Computed values

Crystal  Space group  experiment  Functional  Average volume per atom [A^3/atom]
orthorhombic Cd2HgRb2Te4  Ima2  -  r²SCAN+rVV10  36
hexagonal Nb3O6Y  P6322  -  r²SCAN  13
rhombohedral CsHf2N8Y3Zr2  R-3m  -  r²SCAN+rVV10  14
cubic C33Si31  P-43m  -  r²SCAN  10
Sr2SnO4  Pbam  -  r²SCAN+rVV10  15
rhombohedral Hf3KN4  R-3m  -  r²SCAN+rVV10  13
trigonal ordered SrSn2TeSe1.5S0.5  P3m1  -  r²SCAN+rVV10  29
triclinic P15S2  P-1  -  r²SCAN+rVV10  20
orthorhombic S8Zn9  Imm2  -  r²SCAN  19
orthorhombic ordered ThTe0.5Se1.5  Pmn21  -  r²SCAN+rVV10  27
tetragonal InNi2Sc2  I41/amd  -  r²SCAN  17
KMg3SbTe2  P63/mmc  -  r²SCAN  33
cubic BCdO3Rb  P213  -  r²SCAN+rVV10  16
triclinic Ge7In7LiO28S  P1  -  r²SCAN  13
orthorhombic AlLaLiNd3O8  Amm2  -  r²SCAN  12
monoclinic GaGePt2Se8  C2/m  -  r²SCAN+D4  21
monoclinic Br3F5Pt2  P21  -  rev-vdW-DF2  18
tetragonal Al8Re9Si10  I4mm  -  GGA-PBEsol  13
tetragonal MoNbS  P4/nmm  -  r²SCAN+rVV10  16
monoclinic Mg8O32S7W  Cm  -  r²SCAN0  11
ZnGaSnSb3  Imm2  -  r²SCAN+rVV10  30
orthorhombic B8BaC2N6  Pnnm  -  r²SCAN  14
orthorhombic Bi2O9Ti3  Ima2  -  r²SCAN+rVV10  13
orthorhombic Al5Co6Y7  Pmc21  -  r²SCAN  19
TaRh  P4/mmm  -  r²SCAN  16
NiBi4  P4/nbm  -  r²SCAN+rVV10  27
monoclinic C2Mn5  C2/c  volume = 9.66 Å³/atom (298 K, diffraction)  r²SCAN  10
YbIrGaGe  Pnma  -  r²SCAN  18
cubic Cu6HfO8  Fm-3m  -  r²SCAN+U  13
orthorhombic AgPt3Sn4  Cmce  -  r²SCAN  21
orthorhombic Ba6O18Te2Ti3  Immm  -  r²SCAN  14
orthorhombic K4S2Se2Si  P21212  -  r²SCAN+rVV10  30